{"formula": "In12C2P3N", "sg": "P1", "case": "-1.2% biaxial strain in the (001) plane", "xc": "GGA-PBEsol", "cell volume per atom [A^3/atom]": 19.9}
{"formula": "ZrNbGa", "sg": "I4/mmm", "xc": "r²SCAN", "calculated bandgap energy [eV]": 0.00}
{"formula": "Ta2Co6B", "sg": "Fm-3m", "case": "in the ferromagnetic phase", "xc": "DFT-LDA", "remark": "doubtful", "formation enthalpy [eV per atom]": -0.43}
{"formula": "RbCl2", "sg": "I4/mmm", "xc": "PET-MAD-S 1.6 (machine-learned potential)", "cell volume per atom [A^3/atom]": 35.3}
{"formula": "MgNbFeAl", "sg": "F-43m", "xc": "PET-OMat-S (machine-learned potential)", "polycrystalline longitudinal sound velocity [km s⁻¹]": 6.225, "isotropic aggregate V_S [km s⁻¹]": 3.268, "Debye temperature derived from elastic moduli [K]": 443.3}
{"formula": "KAgCdS2", "sg": "P2/c", "xc": "DFT-LDA", "calculated bandgap energy [eV]": 1.74, "expt.": "KAgCdS2 (alloy, P-3m1): band gap 1.92 eV (diffuse reflectance)"}
{"formula": "Ti4Cr3C2N5", "sg": "R3m", "case": "lattice parameters set to Hf4Cr3C2N5 values", "xc": "rMS-RPBEl", "net spin moment [μB per atom]": 0.56}
{"formula": "ZrTaCoNi3", "sg": "Cc", "xc": "SevenNet-0 (machine-learned potential)", "bulk modulus K [GPa]": 195}
{"formula": "keatite (silica)", "sg": "P4_32_12", "case": "under +3.6% shear between [001] and [110]", "xc": "PET-OMat-S (machine-learned potential)", "strain energy per atom [meV/atom]": 1.727, "τ [GPa]": 1.107}
{"formula": "Hf2RuPdP2", "sg": "P-4m2", "xc": "MS1", "formation enthalpy [eV per atom]": -0.78}
{"formula": "TaPd5Si", "sg": "P4/mmm", "xc": "PET-OMat-S (machine-learned potential)", "formation enthalpy [eV per atom]": -0.56}
{"formula": "C2As2F12N2Te4", "sg": "P2_1/c", "xc": "rev-vdW-DF2", "remark": "doubtful", "directionally averaged hole effective mass (harmonic mean) [m0]": 4.122}
{"formula": "Pb3MgSe4", "sg": "I4/mmm", "xc": "evGW@r²SCAN", "calculated bandgap energy [eV]": 0.90}
{"formula": "Cs2InCrCl6", "sg": "Fm-3m", "case": "on the lattice of Cs2InCrBr6", "xc": "GGA-PBEsol", "maximum local spin moment [μB]": 2.804}
{"formula": "Sc4N2Te3", "sg": "Pnma", "xc": "GGA-PBEsol", "calculated bandgap energy [eV]": 0.93}
{"formula": "KLi2InF6", "sg": "R-3", "xc": "SevenNet-0 (machine-learned potential)", "remark": "without LO-TO splitting", "maximum zone-center phonon frequency (no LO-TO splitting) [1/cm]": 442}
{"formula": "AgLi2IrH6", "sg": "P-3m1", "xc": "r²SCAN", "calculated lowest direct band-gap energy E_dir [eV]": 2.872}
{"formula": "Mo3VSe4Te4", "sg": "Pm", "case": "ε = -4.5% along [010], all other strain components zero", "xc": "GGA-PBEsol", "density of states within about 0.4 eV of the Fermi energy [states/eV per atom]": 0.390}
{"formula": "TiW6Al", "sg": "R-3m", "xc": "DFT-LDA", "density of states within about 0.2 eV of the Fermi energy [states/eV per atom]": 0.732}
{"formula": "C7H6N4S", "sg": "P-1", "xc": "rVV10", "calculated lowest direct band-gap energy E_dir [eV]": 1.941}
{"formula": "Cd2V3O8", "sg": "C2/m", "xc": "r²SCAN", "theoretical density [g/cm3]": 5.476, "average nearest-neighbour interatomic distance [Å]": 1.917, "unit-cell parameter a [Å]": 10.98, "unit-cell parameter b [Å]": 6.097, "c-axis lattice parameter [Å]": 4.896, "conventional-cell β [deg]": 110.7}
{"formula": "NbPtS2Se2", "sg": "Pm", "case": "at a pressure of 2 GPa", "xc": "rev-vdW-DF2", "density of states within about 0.2 eV of the Fermi energy [states/eV per atom]": 0.483}
{"formula": "C12H11Cl3CoN6", "sg": "P-1", "case": "at a pressure of 0.5 GPa", "xc": "RS-DDH", "net spin moment [μB per atom]": 0.09}
{"formula": "NiIn2O4", "sg": "Imma", "xc": "r²SCAN", "net spin moment [μB per atom]": 0.29}
{"formula": "ordered Hg0.75Zn0.25S0.5Se0.5", "sg": "Cmm2", "xc": "HSE", "calculated bandgap energy [eV]": 0.66}
{"formula": "IrRhPb4", "sg": "P4/mmm", "xc": "GGA-PBEsol", "cell volume per atom [A^3/atom]": 23.7}
{"formula": "Sn3VS2Se6", "sg": "P3m1", "xc": "DFT-LDA", "density of states within about 0.4 eV of the Fermi energy [states/eV per atom]": 0.356, "spin polarization P close to the Fermi level [%]": 58.68, "maximum local spin moment [μB]": 1.271}
{"formula": "URhGa5", "sg": "P4/mmm", "xc": "DFT-LDA", "cell volume per atom [A^3/atom]": 16.9}
{"formula": "Ga3Al3P4Sb2", "sg": "P3m1", "case": "lattice parameters set to Ga3Al3P4As2 values", "xc": "HSE", "bulk modulus K [GPa]": 103}
{"formula": "Mo8Co", "sg": "I4/mmm", "xc": "PET-OMat-S (machine-learned potential)", "cell volume per atom [A^3/atom]": 15.3}
{"formula": "lanthanum manganite", "sg": "Imma", "xc": "PET-OMat-S (machine-learned potential)", "cell volume per atom [A^3/atom]": 12.4, "expt.": "LaMnO3 (Pnma): volume 12.24 Å³/atom (diffraction)"}
{"formula": "ordered Mg0.5Zn0.25Hg0.25Te", "sg": "Pmm2", "xc": "PET-MAD-S 1.6 (machine-learned potential)", "configurational energy (Pm ordering taken as zero) [meV/atom]": 1.653}